Calculated properties

K3SmGa3B12S12I (space group P6322)
functional: B3LYP
remark: 4f levels left out
calculated band gap E_g: 3.82 eV
experimental value: optical gap = 2.35 eV (diffuse reflectance)

cubic La2O3 (space group Ia-3)
functional: PBEsol
calculated band gap E_g: 3.43 eV
experimental value: La2O3 (C-form, Ia-3): optical gap = 5.6 eV (film, onset of strong absorption, UV absorption edge)

Cr₂N (dichromium nitride) (space group #162)
functional: vdW-DF2
calculated band gap E_g: 0.00 eV
experimental value: band gap = 0 eV (metallic, no gap)

NaMnF3 (space group Pnma)
functional: r²SCAN+rVV10
calculated band gap E_g: 3.08 eV

orpiment (As2S3) (space group P21/c), on the r2SCAN+rVV10 structure
functional: PBE0
calculated band gap E_g: 3.42 eV
experimental value: band gap = 2.6 eV (orpiment, approximate)

CdCl2-type cobalt(II) chloride (space group #166)
functional: HSE06+D3
remark: D3 may have made this false
calculated band gap E_g: 4.19 eV
experimental value: optical gap = 3.35 eV (single crystal, charge-transfer absorption edge)

CsYHgSe₃ (space group #63), on the r2SCAN+rVV10 structure
functional: HSE06
calculated band gap E_g: 2.36 eV
experimental value: band gap = 2.54 eV (orthorhombic, single crystal, (001) face, measured on (001) crystal face)

chalcopyrite CuGaSe2 (space group I-42d)
functional: rev-vdW-DF2
calculated band gap E_g: 0.00 eV
experimental value: band gap = 1.67 eV (chalcopyrite)

monoclinic nickel tungstate, on the r2SCAN+U structure
functional: G0W0 from r²SCAN+U
calculated band gap E_g: 4.15 eV
experimental value: band gap = 2.97 eV (wolframite)

wolframite-type magnesium tungstate, on the r2SCAN structure
functional: PBE0
calculated band gap E_g: 5.64 eV
experimental value: band gap = 4.06 eV (wolframite, monoclinic)

2-manganese tetraphosphide (space group #2)
functional: AM05
calculated band gap E_g: 0.45 eV
experimental value: MnP4 (monoclinic 8-layer (8L), C2/c): band gap = 0.28 eV (single crystal, thermal gap, twice the resistivity activation energy, resistivity vs temperature)

B1 calcium telluride
functional: r²SCAN0
calculated band gap E_g: 3.26 eV
experimental value: optical gap = 4.1 eV